DFT results

β-InSe [P6_3/mmc], +1% [1-100] uniaxial strain by r2SCAN+D3(BJ) -> cell volume per atom 29.8 Å^3/atom
Mg2PdSi2 [P4/mbm] by PET-OMAD-S (machine-learned potential) -> cell volume per atom 16.5 Å^3/atom
BaPdO3 [R-3] by DFT (r2SCAN) -> cell volume per atom 15.4 Å^3/atom
alpha-PbO, -0.8% [100] uniaxial strain by r2SCAN+rVV10 -> cell volume per atom 19.8 Å^3/atom [observed: unstrained PbO (P4/nmm): volume 19.88 Å³/atom (300 K, diffraction)]
Co2Ni4In2BC [I4/mmm] by SOGGA11 -> cell volume per atom 12.3 Å^3/atom
V5Mo2 [I4/mmm], at 2.5 gigapascals by DFT (r2SCAN) -> cell volume per atom 13.7 Å^3/atom
Y2RuFeZn [Imm2] by HSEsol -> cell volume per atom 19.6 Å^3/atom
TiCo2P2 [P-3m1] by vdW-DF3-opt2 -> cell volume per atom 12.8 Å^3/atom
Hf2Mn3Ga [R-3m], +0.5% biaxial strain parallel to (0001) by mBEEF -> cell volume per atom 14.1 Å^3/atom
ordered W0.5Mo0.5S2 [P-6m2], -2% [11-20] uniaxial strain by r2SCAN+D3(BJ) -> cell volume per atom 17.7 Å^3/atom
ordered RuAs1.5P0.5 [Pm] by hybrid DFT (HSE06) -> cell volume per atom 15.9 Å^3/atom
MgPtCuGa [F-43m] by DFT-PBEsol -> cell volume per atom 14.4 Å^3/atom
Sn2Si [C2/m] by PET-MAD-S 1.6 (machine-learned potential) -> cell volume per atom 29.5 Å^3/atom
BaLaNO [R3m] by DFT-PBEsol -> cell volume per atom 19.4 Å^3/atom
Mg2Sc2Ni [Fmmm] by DFT (r2SCAN) -> cell volume per atom 20.2 Å^3/atom
Mn3Co4Zn [R-3m] by hybrid DFT (HSE06) (remark: doubtful) -> cell volume per atom 13.8 Å^3/atom
Cs3Au2Cl [P4/mmm] by DFT-PBEsol -> cell volume per atom 35.4 Å^3/atom
MgGePN [I2_12_12_1] by PET-OMAD-S (machine-learned potential) -> cell volume per atom 16.1 Å^3/atom
PtIrSi [F-43m] by DFT (r2SCAN) -> cell volume per atom 15.0 Å^3/atom
Sn3S4Se2 [C2/m] by DFT (LDA) -> cell volume per atom 22.7 Å^3/atom
YCo2Ge2 [I4/mmm] by DFT (LDA) -> cell volume per atom 15.0 Å^3/atom
Pb2GeSSe2 [Imm2] by DFT (r2SCAN) -> cell volume per atom 26.7 Å^3/atom
ordered Zn0.5Hg0.5Te [P3m1], +3% biaxial strain parallel to (11-20) by hybrid DFT (HSE06) -> cell volume per atom 33.4 Å^3/atom
AlInGa4PAs5 [Pmm2] by AM05 -> cell volume per atom 23.2 Å^3/atom